| Crystal | Symmetry | System | Theory | Computed electronic band gap [eV] | expt. |
|---|---|---|---|---|---|
| orthorhombic TiO(SeO4) | Pnma | - | HSE06 | 3.85 | - |
| defect chalcopyrite HgAl2Te4 | - | - | DD-r²SCANH with spin-orbit coupling | 1.85 | - |
| LuPaO4 | R-3m | - | HSE06 | 4.83 | - |
| wurtzite MgS | P63mc | - | HSE06 | 4.54 | - |
| orthorhombic Li3PS4 | Pmn21 | - | r²SCAN | 3.17 | - |
| NbOCl3·H2O | P21/m | - | HSE06 | 4.20 | - |
| cubic RbGeCl3 | P213 | - | HSE06 | 4.69 | RbGeCl3 (P21/m): optical gap 3.9 eV (powder, UV-visible absorption edge) |
| rhombohedral Hg3CrO6 | R3m | spin-restricted | r²SCAN+rVV10 | 1.01 | - |
| Zn2SiO4 | I-42m | - | HSE06 | 4.62 | Zn2SiO4 (willemite, R-3): band gap 5.4 eV |
| tetragonal CsBa2Nb3O10 | P4/mmm | - | HSE06 | 2.77 | optical gap 3.25 eV (with about 10% of Ba₃Nb₅O₁₅ in the sample, at an unstated temperature, by diffuse reflectance, on a powder) |
| orthorhombic Zr2CuSi4 | Cmcm | - | r²SCAN | 0.00 | - |
| monoclinic ordered Rb0.5Na0.5IO3 | Pc | - | HSE06 | 4.22 | - |